Calculated properties

With r2SCAN, we obtain for MoW5Ir4Ni2 [Cm] (+2.4% biaxial strain in the (001) plane, other dimensions held) an average nearest-neighbour interatomic distance of 2.728 Å, a d_min(Ni–first shell) of 2.675 Å and a longest Ni bond length in the first coordination shell of 2.820 Å.

Calculations on NiIrPt [P3m1] with AM05 yield a magnetic moment of 0.27 μB/atom.

With PBEsol, we obtain for Cu4Ag3Rh [P2/m] (biaxially strained by +1.6% in the (001) plane) an electronic density of states near the Fermi level (within about 0.2 eV) of 0.492 states/eV per atom, a strain-induced change in total energy of 5.860 meV per atom and an average in-plane stress (tensile positive) of 4.013 GPa.

With PBEsol, we obtain for UCs2O2Cl4 [C2/m] (biaxially strained by +1.5% in the (001) plane) (remark: without LO-TO splitting) an ω_max(Γ) of 886 cm⁻¹. When unstrained UCs2O2Cl4 (C2/m) is measured, the highest zone-centre phonon is 922 cm⁻¹ (infrared spectroscopy).

Calculations on NiPt3Te8 [R-3m] with OFR2 (remark: doubtful: it includes the strain energy of another functional's geometry) yield an E_f of -0.35 eV per atom.

Calculations on Hf2S [P63/mmc] (+0.75% shear strain between [0001] and [11-20]) with SOGGA yield an electronic density of states near the Fermi level (within about 0.2 eV) of 0.442 states/eV per atom, a strain-induced change in total energy of 0.352 meV per atom and a shear stress τ of 0.812 GPa.

Calculations on Ru2Pt3Ag3 [Pmm2] with HSE12 yield a magnetic moment of 0.77 μB/atom.

With rev-vdW-DF2, we obtain for TiSeSN3Cl2 [P-1] a computed electronic band gap of 0.00 eV.